Computed values

At the DFT (PBEsol) level, TaW₄Co₄ (I4/mmm) (constrained to the TaW₄Mo₄ lattice) shows a total magnetic moment per atom of 0.65 μ_B/atom.

At the r2SCAN meta-GGA level, Mo₄CoRh (F4̄3m) shows a C44 of 96.38 GPa, a largest on-site spin moment of 1.937 Bohr magnetons, a VRH Poisson's ratio of 0.325, a polycrystalline longitudinal elastic wave velocity vl of 5.811 km s⁻¹, a polycrystalline shear wave velocity of 2.960 km s⁻¹ and a Debye temperature from elastic constants of 396.3 K.

At the HSE12s level, Rh₇Li (Fm3̄m) shows a VRH Poisson's ratio of 0.256, a polycrystalline longitudinal elastic wave velocity vl of 6.268 km s⁻¹, a polycrystalline shear wave velocity of 3.587 km s⁻¹ and a Debye temperature from elastic constants of 503.4 K.

According to DFT (PBEsol), Cu₂GaBSe₄ (Ama2) has a ΔHf of -0.25 eV per atom.

According to HSE12s, RuCo₆Ni (P4/mmm) (remark: doubtful: the cell isn't fully relaxed) has a calculated bandgap of 0.00 eV.

According to r2SCAN+rVV10, PdS₂Br₆ (P1̄) has a unit cell dimension b of 7.225 Å, a length of lattice vector c of 8.624 Å, a density of 4.240 g cm⁻³, an average nearest-neighbor distance of 2.278 Å, a distance from sulfur to the closest atom in its first coordination shell of 2.201 Å and a distance from S to its farthest first-shell neighbor of 2.302 Å.

According to DFT (PBEsol), NbV₃Mo₂Si₂ (Pmm2) (+1.5% uniaxial deformation along [010]) has a mean density of states in a window of roughly ±0.2 eV centred on EF of 0.683 states/eV per atom, an energy relative to the unstrained structure of 3.515 meV atom⁻¹ and a uniaxial stress (tension positive) of 5.235 GPa.

According to PBEsol+SOC, UBi₂O₆ (P3̄m1) (ε_biax = +2% in the (0001) plane) has a V/N of 14.0 A^3/atom.

According to PBEsol+DMFT, manganese tetraboride (Immm) (shear strain of +1.5% between the [001] and [100] directions) has a largest long-lived d-shell local moment in the paramagnetic state of 0.457 Bohr magnetons, a highest instantaneous on-site magnetic moment of the d electrons of 1.800 Bohr magnetons and a mass enhancement m*/m of 1.981.

At the MACE-MPA-0 (machine-learned potential) level, SrCaSn₄O₁₀ (P1) shows a lowest q = 0 optical phonon frequency ν_opt (minus sign if imaginary) of 42.15 cm^-1.

According to mBEEF, Sr2AuIn (Amm2) has a V/N of 33.3 A^3/atom.

According to DFT (PBEsol), Li₂MgCdN₂ (R3m) has a direction-averaged hole mass mh (harmonic mean) of 0.345 m_0, a shear modulus (VRH average) of 56.72 GPa, a Hill Young's modulus EH of 142.9 GPa, a C11 of 168.8 GPa and a C12 of 45.05 GPa.

According to MS0, Ag₂TiS₂Te (Cmc2₁) has an average electron effective mass of 1.23 m_0.

At the HSE06 hybrid DFT level, Ca₃CdO₄ (Pmmm) shows a calculated bandgap of 3.64 eV.

According to vdW-DF-cx, Y2TaCo2 (Immm) has a calculated bandgap of 0.00 eV.

At the HSE06 hybrid DFT level, InTaO4 (Cmcm) (-1.6% biaxial strain in the (001) plane) shows a calculated direct gap Eg,dir of 5.059 eV, a direction-averaged hole mass mh (harmonic mean) of 1.374 m_0, an energy relative to the unstrained structure of 4.231 meV atom⁻¹ and a half-trace of the in-plane stress tensor (compression negative) of -2.805 GPa.

At the r2SCAN meta-GGA level, HfPbSi₂O₈ (P3) shows a density of 3.775 g cm⁻³, an average nearest-neighbor distance of 1.678 Å, a lattice parameter a of 5.508 Å, a length of lattice vector c of 9.541 Å and a mean Pb-site bond distance (CN = 4) of 2.038 Å.

At the DFT (PBEsol) level, Zr₄NbC₄ (I4/m) (remark: without LO-TO splitting) shows a highest optical phonon frequency at Γ of 643 cm^-1.

At the DFT-LDA level, GdCo₂Ge₂ (I4/mmm) shows a mean density of states in a window of roughly ±0.4 eV centred on EF of 0.798 states/eV per atom and a largest on-site spin moment of 6.918 Bohr magnetons.

According to DFT (PBEsol), LaMnGe (P4/nmm) (+2% uniaxial deformation along [001]) has a mean density of states in a window of roughly ±0.2 eV centred on EF of 0.782 states/eV per atom, a spin polarisation in the vicinity of the Fermi level of -70.06 %, a largest on-site spin moment of 2.021 Bohr magnetons, an E_MCA (positive: easy axis, negative: easy plane) of 0.201 meV atom⁻¹, a uniaxial magnetocrystalline anisotropy constant Ku (positive for easy axis) of 1.562 MJ/m³ and an orbital magnetic moment μL of the most magnetic species of 0.015 Bohr magnetons. In experiments on unstrained LaMnGe (P4/nmm), the ordered moment is 3.58 μB (for Mn, 2 K, neutron powder diffraction).

According to WC, CuAlF6 (P-3) (remark: doubtful) has a largest on-site spin moment of 0.910 Bohr magnetons.

At the SevenNet-0 (machine-learned potential) level, Pb₆SnO₈ (Fm3̄m) shows a ΔHf of -1.13 eV per atom.

According to MS0, TaPt₃S₃Se₅ (P3m1) (remark: doubtful: it includes the strain energy of another functional's geometry) has a ΔHf of -0.42 eV per atom.

According to DFT (PBEsol), AISe (R3̄m) has a mean density of states in a window of roughly ±0.2 eV centred on EF of 0.375 states/eV per atom and a ⟨vF⟩ of 4.684 10⁵ m/s.

At the DFT (PBEsol) level, TaRh₅ (Cmmm) (ε_biax = +1% in the (010) plane) shows a mean density of states in a window of roughly ±0.2 eV centred on EF of 0.810 states/eV per atom, an energy relative to the unstrained structure of 3.878 meV atom⁻¹ and a half-trace of the in-plane stress tensor (compression negative) of 4.314 GPa.

According to r2SCAN meta-GGA, TiMo4 (C2/m) has a mean density of states in a window of roughly ±0.2 eV centred on EF of 0.590 states/eV per atom.

At the r2SCAN meta-GGA level, Ru₂Co₂Ag (I4mm) (remark: doubtful: the run may have ended in a false, metastable or unconverged electronic or spin state) shows a bulk modulus K of 92 GPa.

At the HSE06 hybrid DFT level, tritungsten carbide (Pnma) shows a V/N of 12.9 A^3/atom.

At the SCAN+rVV10 level, Si₂CP₄ (Aea2) (shear strain of +3.6% between the [010] and [100] directions) (remark: doubtful: the gap is so narrow that the bands may be crossed or inverted) shows a calculated bandgap of 0.14 eV.

According to r2SCAN meta-GGA, pre-perovskite PbTiO3 (I4/m) has an average electron effective mass of 1.10 m_0.

At the CHGNet 0.3.0+D3(BJ) (machine-learned potential) level, gallium(III) arsenate (C2/m) (remark: doubtful: it relaxed to a cell whose proportions differ from the given one's by over 8%) shows a lowest q = 0 optical phonon frequency ν_opt (minus sign if imaginary) of 83.23 cm^-1.

According to r2SCAN meta-GGA, NiCo₄Ge₂ (R3̄m) (remark: doubtful) has a V/N of 12.0 A^3/atom.